According to r²SCAN, Co3O2(BO3) (P2/m) has a volume of 9.1 Å³/atom. When Co3O2(BO3) (Pbam) is measured, the volume is 9.17 Å³/atom (diffraction).
At the GGA-PBE level, ScYLi4Si3 (Pm) shows a volume of 16.9 Å³/atom.
According to GGA-PBE, Cu2ZrMg (Fm-3m) has a volume of 16.3 Å³/atom.
According to GGA-PBE, ScTiN2 (R-3m) has a volume of 10.4 Å³/atom.
At the r²SCAN level, Y2BeThO6 (Cmc21) shows a volume of 13.0 Å³/atom.
At the r2SCAN+U level, CeLiCs2Br6 (Fm-3m) shows a volume of 35.8 Å³/atom.
According to r2SCAN+rVV10, InPdCa (Pnma) has a volume of 22.3 Å³/atom.
At the r²SCAN level, PtLiAs (P213) shows a volume of 18.6 Å³/atom.
According to r²SCAN, Na2ZrS3 (Imm2) has a volume of 21.1 Å³/atom.
According to r2SCAN+D3, H6OSiF2 (P1) has a volume of 9.9 Å³/atom.
According to r²SCAN, Mo3WO8 (P1) has a volume of 11.0 Å³/atom.
At the r2SCAN+rVV10 level, beta-HgCu2I4 (I-42m) shows a volume of 32.1 Å³/atom. Experimentally, it has a volume of 32.45 Å³/atom (diffraction).
According to r²SCAN, Al6Cs4O11 (C2/m) has a volume of 16.9 Å³/atom.
According to r2SCAN+rVV10, Co3FeMn2Si2 (P-4m2) has a volume of 10.7 Å³/atom.
At the r²SCAN level, Fe2MnTeSe3 (P1) shows a volume of 26.1 Å³/atom.
At the r²SCAN level, Mn7Cl12 (P1) shows a volume of 24.9 Å³/atom.